First-principles data

We ran DFT (PBEsol) on GeSiO4 [Cmmm] (+2% (001) biaxial strain) and found that its unit-cell parameter a is 6.206 Å, its lattice parameter b is 6.263 Å, its c is 2.764 Å, its theoretical density is 5.091 g/cc, its mean nearest-neighbour distance is 1.828 Å and its shortest bond length from O to its first coordination sphere is 1.800 Å.
We ran DFT (PBEsol) on half-Heusler SnAuHo and found that its unit-cell parameter a is 6.669 Å, its theoretical density is 10.76 g/cc, its mean nearest-neighbour distance is 2.888 Å, its shortest bond length from Sn to its first coordination sphere is 2.888 Å and its largest Sn–ligand distance in the first coordination shell is 2.888 Å. In the lab, SnAuHo (F-43m) shows a = 6.624 Å (diffraction).
When HfY2GeO7 [Cm] is calculated with DFT (r2SCAN), the unit-cell parameter a is 25.93 Å, the lattice parameter b is 3.627 Å, the c is 5.823 Å, the theoretical density is 6.588 g/cc, the mean nearest-neighbour distance is 1.969 Å and the lattice parameter β (conventional cell) is 95.17 deg.
When Al2CoRu [P4/mmm] is calculated with DFT (PBEsol), the unit-cell parameter a is 2.910 Å, the c is 5.803 Å, the theoretical density is 7.230 g/cc and the mean nearest-neighbour distance is 2.504 Å.